According to MACE-MPA-0 (machine-learned potential), MgInAlO4 [R3m] (+2% uniaxial strain along [1-100], other dimensions held) has an E(ε) − E(0) of 3.298 meV per atom and a longitudinal stress in uniaxial tension (+) or compression (−) of 4.499 GPa.
At the r²SCAN+rVV10 level, Hf₃NbS₈ [#10] (+3% uniaxial strain along [010]) (remark: doubtful) shows a N(E) within ~0.4 eV of E_F of 0.255 states/eV per atom.
According to r²SCAN, BaAg₂O₂ [#141] (on the lattice of SrAg2O2) has a directionally averaged hole effective mass (harmonic mean) of 0.560 mₑ.
According to rev-vdW-DF2, FeC₂N₂O₂ [#12] has a magnetic moment of 0.57 μB/atom.
In the lab, SnO2 (P42/mnm) shows a volume of 11.92 Å³/atom (diffraction). According to PW91, rutile SnO2 [P42/mnm] has a cell volume per atom of 12.6 Å3/atom.
According to r²SCAN, K₃Mn₆O₁₃ [#12] has a computed gap between occupied and unoccupied bands at the sampled k-points (may overestimate the band gap, reported as 0 below 0.1 eV) of 0.00 eV.
According to vdW-DF-cx, Ni₂InSn [#225] (+1% biaxial strain in the (001) plane) has a cell volume per atom of 15.4 Å3/atom.
According to LAK, Y₂AgGa [#123] (at 6 GPa) has a cell volume per atom of 22.7 Å3/atom.
At the PBEsol level, CoCu [#187] (-0.8% uniaxial strain along [11-20]) (remark: doubtful) shows an average lateral strain of 0.269 %.
At the GFN1-xTB (tight binding) level, a nanosheet of W₂Se₃S (+1.2% biaxial strain in its plane) shows a directionally averaged hole effective mass (harmonic mean) of 0.770 mₑ, an E(ε) − E(0) of 3.435 meV per atom and a mean in-plane stress (σ_xx + σ_yy)/2 (negative in compression) of 1.459 N/m.
At the PBE level, B2AlP2Sb [P3m1] (on the lattice of B2AlP2As) shows a mean nearest-neighbour distance of 2.009 Å and a ⟨d⟩ from the Sb site to its 3 NNs of 2.175 Å.
At the PBE level, Zr₂InS₃ [#164] (at 0.5 GPa) shows an a-axis lattice constant of 3.667 Å, a unit cell dimension c of 11.24 Å, a crystallographic density D_x of 4.989 g/cm³, a mean nearest-neighbour distance of 2.716 Å, a shortest In nearest-neighbour distance of 3.391 Å and a longest In bond length in the first coordination shell of 3.667 Å.
At the PBE+D3 level, MgGeN₂ [#160] shows a cell volume per atom of 12.1 Å3/atom.
At the r²SCAN level, Ga₂AlSb₃ [#156] (+2% biaxial strain in the (10-10) plane) shows an E(ε) − E(0) of 8.324 meV per atom and a mean biaxial stress (tension positive) of 2.229 GPa.
Experiment gives HfS2 (P-3m1) a band gap of 2.06 eV (an indirect gap, at 20 K, by optical transmittance and thermoreflectance, on a single crystal). According to rev-vdW-DF2, 1T-HfS2 [P-3m1] has a computed energy gap of 0.91 eV.
According to TPSS, Cs₂PbO₃ [#36] has a cell volume per atom of 23.4 Å3/atom.
According to r²SCAN, a nanosheet of GaTe (+2.4% biaxial strain in its plane) has a lowest zone-center optical phonon frequency (negative if imaginary) of 46.53 1/cm.
According to PBEsol, Pb₃TiZr₂O₉ [#65] (at 12 GPa) (remark: doubtful) has an effective mass of electrons of 0.80 mₑ.
According to optB88-vdW, NaLiAl₂S₄ [#20] has an effective mass of electrons of 0.37 mₑ.
At the PBE level, Lu₄HfO₄Se₄ [#12] shows a formation energy from the elements of -2.72 eV per atom.
According to PET-OMat-S (machine-learned potential), MgHgSeTe [#25] (on the lattice of CdHgSeTe) has a bulk modulus of 31 GPa.
Measurements on TiO2 (I41/amd) find a density of 3.895 g/cm³ (anatase, from unit cell) and a = 3.78, c = 9.49 Å (anatase). At the PBE level, anatase TiO₂ shows a crystallographic density D_x of 3.777 g/cm³, a mean nearest-neighbour distance of 1.948 Å, an a-axis lattice constant of 3.803 Å, a unit cell dimension c of 9.712 Å and a ⟨d⟩ from the Ti site to its 6 NNs of 1.967 Å.
According to MACE-MPA-0 (machine-learned potential), VCo₂Al [#225] (remark: without LO-TO splitting) has a maximum zone-center phonon frequency (no LO-TO splitting) of 332 1/cm.
At the PBE level, Mn₃Co₃S₈ [#166] (+1.2% biaxial strain in the (0001) plane) shows an a-axis lattice constant of 6.805 Å, a unit cell dimension c of 16.49 Å, a crystallographic density D_x of 4.504 g/cm³, a mean nearest-neighbour distance of 2.215 Å, a shortest Mn nearest-neighbour distance of 2.357 Å and a longest Mn bond length in the first coordination shell of 2.364 Å.